First-principles data

Q: What does DFT-PBE give for selenium at the iodine position (4-fold site) in hexagonal barium diiodide (x_Se = 16.7%)?
A: The cell spin magnetic moment is 1 μ_B.

Q: What does DFT (LDA) give for cubic silicon diphosphide?
A: The electronic density of states near the Fermi level (within about 0.4 eV) is 0.134 states/eV per atom.

Q: What does DFT (r2SCAN) give for a neutral Sb vacancy in LaScSb [I4/mmm] (30-atom cell)?
A: The electronic density of states near the Fermi level (within about 0.4 eV) is 1.302 states/eV per atom.

Experiment gives Nb3Ge (Pm-3n) a volume of 17.25 Å³/atom (diffraction).
Task: estimate the MACE-MPA-0 (machine-learned potential) result for A15 triniobium germanide.
Answer: cell volume per atom 17 Å³ per atom

Q: What does hybrid DFT (HSE06) give for the (100) surface of LiBeAs [P4/nmm] (3.7 Å film)?
A: The calculated band gap is 2.1 eV.

Q: What does rev-vdW-DF2 give for an atomically thin sheet of CdSnS2 [R3m, rhombohedral] (3-layer stack) (remark: doubtful)?
A: The valence band maximum below the vacuum level is 6.4 eV.

Q: What does DFT-PBEsol give for MgCdHgTe3 [C222, orthorhombic]?
A: The conduction-band effective mass is 0.06 mₑ.

Task: estimate the DFT (r2SCAN) result for the (11-20) facet of SrAlSi [P-6m2, hexagonal] (10.6 Å thin film).
Answer: surface formation energy 1.0 J m-2

Q: What does PBEsol+D3 give for the (100) facet of Ba2PbAs2 [Cmc21, orthorhombic] (8.9 Å thin film)?
A: The CBM depth below vacuum is 2.3 eV.

Q: What does DFT-PBE give for a neutral hafnium-site vacancy in Hf3GeO8 [P-43m, cubic] (cell size N_atoms = 24)?
A: The cell spin magnetic moment is 4 μ_B and the max. atomic spin moment ms is 0.473 μ_B.

Q: What does MS2 give for lithium niobate-type zinc metagermanate?
A: The calculated max. energy gap near EF is 1.822 eV and the calculated highest occupied to lowest unoccupied eigenvalue gap is 1.822 eV.

Q: What does DFT-PBEsol give for the (11-20) facet of MgBe2As2 [P-3m1, trigonal] (3.8 Å thin film)?
A: The surface formation energy is 0.7 J m-2.

Task: estimate the HSE06@PBE result for an atomically thin sheet of Hf2ZrSSe5 [Cm, monoclinic] (1-layer-thick film).
Answer: CBM depth below vacuum 4.6 eV

Q: What does rVV10 give for selenium at the sulfur position (site 4 of 4) in 6R-tantalum(IV) sulfide (1/16 substitution)?
A: The electronic density of states near the Fermi level (within about 0.4 eV) is 0.517 states/eV per atom.

Q: What does DFT-PBE give for neutral antisite aluminum on the indium sublattice in Al3InN4 [P-43m, cubic] (cell size N_atoms = 32)?
A: The calculated max. energy gap near EF is 2.458 eV and the calculated highest occupied to lowest unoccupied eigenvalue gap is 2.458 eV.

Task: estimate the hybrid DFT (HSE06) result for Sn4S7Se [R3m, rhombohedral].
Answer: calculated max. energy gap near EF 1.757 eV and calculated highest occupied to lowest unoccupied eigenvalue gap 1.757 eV

As measured, GeS (Pnma) has an electron affinity of 4.11 eV (photoemission ionisation energy minus band gap).
Task: estimate the DFT (LDA) result for an atomically thin sheet of orthorhombic germanium(II) sulfide (1-layer-thick film) (remark: doubtful: it relaxed to a cell whose proportions differ from the given one's by over 8%).
Answer: CBM depth below vacuum 3.5 eV

Q: What does HSE03 give for Al3InAs4 [P-43m] (remark: doubtful: it includes the strain energy of another functional's geometry)?
A: The mixing energy relative to InAs and AlAs in the F-43m structure is 11.05 meV/atom.

When TiS3 (P21/m) is measured, the volume is 18.12 Å³/atom (293 K, diffraction).
Task: estimate the PET-OMAD-S+D3(BJ) (machine-learned potential) result for TiS3 (titanium trisulphide) [P21/m, monoclinic].
Answer: cell volume per atom 17 Å³ per atom

Task: estimate the revTPSS result for an atomically thin sheet of Mg2H2O3 [P-3m1, trigonal] (1-layer-thick film).
Answer: CBM depth below vacuum 0.8 eV

Q: What does DFT-PBEsol give for In2GaAlSb2As2 [Pmm2, orthorhombic]?
A: The cell volume per atom is 28 Å³ per atom.

Q: What does DFT-PBEsol give for zinc at the aluminum position (next to 10 Al and 2 Nb) in NbAl5 [C2/c, monoclinic] (1/30 substitution)?
A: The lattice parameter a is 8.686 Å, the unit cell dimension b is 5.014 Å, the unit cell dimension c is 9.296 Å, the average nearest-neighbor distance at the 12-coordinate dopant site is 2.819 Å and the relative change in volume per atom is -0.027 %.

Measurements on ZrAl3 (phase not stated) find a work function of 3.31 eV (1400 K, approximate).
Task: estimate the DFT-PBEsol result for the (100) facet of D022 zirconium trialuminide (5.9 Å thin film).
Answer: workfunction 4.2 eV

Q: What does DFT-PBE give for the (100) facet of Pb4S3Te [C2/m, monoclinic] (21.3 Å thin film)?
A: The surface formation energy is 0.4 J m-2.

Task: estimate the r2SCAN+rVV10 result for the (11-20) facet of Y4AgHg2In [R-3m, rhombohedral] (5.2 Å thin film) (remark: doubtful: it includes the strain energy of another functional's geometry).
Answer: surface formation energy 1.2 J m-2

Task: estimate the DFT-PBEsol result for Na2BrCl [P4/mmm, tetragonal].
Answer: lattice parameter a 4.091 Å and unit cell dimension c 5.781 Å

Task: estimate the DFT-PBEsol result for the (100) facet of t-hafnium dioxide (14.2 Å thin film).
Answer: surface formation energy 1.3 J m-2

Task: estimate the PET-MAD-S 1.6 (machine-learned potential) result for a neutral Sn-on-Au antisite (next to 9 Au and 3 Sn) in Au5Sn [R32] (24-atom cell, Au-rich).
Answer: defect formation enthalpy ΔHf 0.3 eV

Task: estimate the DFT-PBEsol result for the (010) facet of SnSiO4 [Cmmm, orthorhombic] (6.4 Å thin film).
Answer: average nearest-neighbor distance ⟨dNN⟩ 1.853 Å, z_max − z_min of the slab's atomic positions 5.817 Å and shortest interatomic distance 1.741 Å

Task: estimate the DFT-PBEsol result for an atomically thin sheet of MnPSe3 (manganese selenophosphate).
Answer: workfunction 4.8 eV

Task: estimate the DFT (r2SCAN) result for an atomically thin sheet of YCI.
Answer: lattice parameter a 3.909 Å, unit cell dimension b 7.291 Å and separation of the outermost nuclei along the surface normal 6.955 Å

Q: What does PET-OMat-S (machine-learned potential) give for Hf2ZrTi2N5 [R-3m]?
A: The stiffness matrix element C44 is 166.4 GPa and the Poisson's ratio (Voigt–Reuss–Hill average) is 0.259.